- rock-salt TiC in Fm-3m, cubic, biaxially strained by +1.5% in the (001) plane: PBEsol volume per atom 10.1 Å^3/atom; vs experiment: unstrained TiC (Fm-3m): volume = 10.13 Å³/atom (diffraction)
- fcc Cu: RPBE volume per atom 12.4 Å^3/atom; vs experiment: volume = 11.58 Å³/atom (diffraction)
- Ac2ZnSn in Fm-3m, +1% biaxial strain in the (001) plane: PBEsol volume per atom 31.0 Å^3/atom
- WSSe in Cm, monoclinic: GFN1-xTB (tight binding) volume per atom 17.9 Å^3/atom
- C15 ZrV2 in Fd-3m: PBEsol volume per atom 15.9 Å^3/atom; vs experiment: volume = 17.15 Å³/atom (diffraction)
- Ga3As2Sb in Imm2, orthorhombic, biaxially strained by -2% in the (100) plane: MACE-MPA-0+D3(BJ) (machine-learned potential) volume per atom 24.0 Å^3/atom
- ordered Hg0.5Zn0.5Te in R3m, rhombohedral: PBE volume per atom 33.1 Å^3/atom
- Cu6GaPb in Pmm2, -3% uniaxial strain along [100]: optB88-vdW volume per atom 14.4 Å^3/atom
- zinc telluride (ZnTe) in F-43m, cubic: PBE volume per atom 29.5 Å^3/atom; vs experiment: volume = 28.22 Å³/atom (diffraction)
- Sc5Al3N8 in R-3m, -3% uniaxial strain along [1-100]: r2SCAN volume per atom 10.1 Å^3/atom
- B1 KF: PET-OMAD-S (machine-learned potential) volume per atom 18.7 Å^3/atom; vs experiment: volume = 19.11 Å³/atom (diffraction)
- hafnium titanium nickel silicide (Hf2TiNiSi4) in Pm, monoclinic: PET-MAD-S 1.6 (machine-learned potential) volume per atom 15.5 Å^3/atom
- zinc antimonide (Zn3Sb2) in P42/nmc, tetragonal: r2SCAN volume per atom 24.7 Å^3/atom
- AuInI4 in C2/m: BLYP+D3 volume per atom 37.7 Å^3/atom
- Ag-Cu-Al compound Ag3Cu4Al3 in P3m1, trigonal, biaxially strained by +4.5% in the (0001) plane: EAM (force field) volume per atom 15.7 Å^3/atom
- alpha-SnO: rev-vdW-DF2 volume per atom 17.9 Å^3/atom; vs experiment: volume = 17.48 Å³/atom (diffraction)
- ordered Sn0.25Si0.25Ge0.5 in P3m1, trigonal, uniaxially strained by +1.5% along [1-100]: GFN1-xTB (tight binding) volume per atom 25.6 Å^3/atom
- ordered Sn0.125Si0.875 in Pmm2, orthorhombic: PBE volume per atom 22.1 Å^3/atom
- tin cadmium oxide (SnCdO2) in P4/nmm, tetragonal: LDA volume per atom 19.0 Å^3/atom
- Zn2SnGeO6 in R3, +1% uniaxial strain along [0001]: LDA volume per atom 10.4 Å^3/atom
- lead aluminum tantalum oxide (Pb2AlTaO6) in P4/mmm, tetragonal, biaxially strained by -1% in the (001) plane: r2SCAN volume per atom 12.1 Å^3/atom
- V-W compound VW3 in Cmmm, orthorhombic, biaxially strained by -1% in the (001) plane: PBE volume per atom 15.4 Å^3/atom
- ruthenium cobalt iridium silicide (RuCoIrSi6) in I4mm, tetragonal: PBEsol volume per atom 14.2 Å^3/atom
- Mg3Zn4S3Se4 in Imm2, orthorhombic, biaxially strained by -4.5% in the (001) plane: vdW-DF-cx volume per atom 22.5 Å^3/atom